DFT results

r2SCAN meta-GGA run on Ni7Zn in Fm-3m finished: volume = 10.8 Å3/atom
GGA-PBE run on monoclinic U4Si3 (uranium silicide) in C2/m finished: density ρ = 13.41 g cm⁻³, E_hull (compound itself excluded from the hull) = 16 meV/atom, cohesive energy (E_coh) = 5.85 eV atom⁻¹, electronic DOS g(E_F) = 1.47 per eV per atom
r2SCAN meta-GGA run on cubic MgNiSn intermetallic in F-43m finished: modulus of rigidity = 42 GPa, Young's modulus (Y) = 109 GPa
r2SCAN+rVV10 run on RbZnSb in P63/mmc finished: magnetic moment per atom = 0.00 Bohr magnetons per atom
r2SCAN meta-GGA run on orthorhombic Tl2Ba4Cu2O9 (thallium barium copper oxide) in Pmmm finished: volume = 17.1 Å3/atom
GGA-PBE run on tetragonal Cu3S4 (copper sulfide) in P-4 finished: density ρ = 4.02 g cm⁻³, E_hull (compound itself excluded from the hull) = 68 meV/atom, cohesive energy (E_coh) = 3.36 eV atom⁻¹, electronic DOS g(E_F) = 0.79 per eV per atom
the RPA on formation and cohesion (on PBE's orbitals) run on B2 TiTc finished: formation energy from exact exchange plus RPA correlation (EXX+RPA) = -0.46 eV atom⁻¹, cohesive energy in the random-phase approximation = 6.10 eV atom⁻¹
GGA-PBEsol run on SnMo6S8 in R-3 finished: calculated band gap E_g = 0.00 eV [experiment: band gap = 0 eV (a metal, no gap)]
r2SCAN+rVV10 run on Bi3InSe6 in P21/m finished: volume = 28.2 Å3/atom
DD-r2SCANH with spin-orbit coupling run on GaTaO4 in I41md finished: offset of the lowest direct gap above the band gap computed with DD-r²SCANH = 0.00 eV
r2SCAN+rVV10 run on rhombohedral AgAlSiO4 in R-3m finished: formation energy = -2.48 eV atom⁻¹
HSEsol run on monoclinic La2BrCl2 in C2/m finished: calculated E_g^dir = 0.83 eV, density ρ = 4.34 g cm⁻³
r2SCAN meta-GGA run on monoclinic NaLi(BF4)2 in C2/m finished: magnetic moment per atom = 0.00 Bohr magnetons per atom
GGA-PBE run on orthorhombic Ca2AuZnGe2 (calcium gold zinc germanide) in Pmc21 finished: formation energy = -0.60 eV atom⁻¹
r2SCAN+D4 run on GeF4 in I-43m finished: volume = 15.1 Å3/atom [experiment: volume = 16.50 Å³/atom (diffraction)]
r2SCAN meta-GGA run on orthorhombic SrMnO3 (strontium manganite) in C2221 finished: volume = 11.6 Å3/atom [experiment: SrMnO3 (P63/mmc): volume = 11.64 Å³/atom (diffraction)]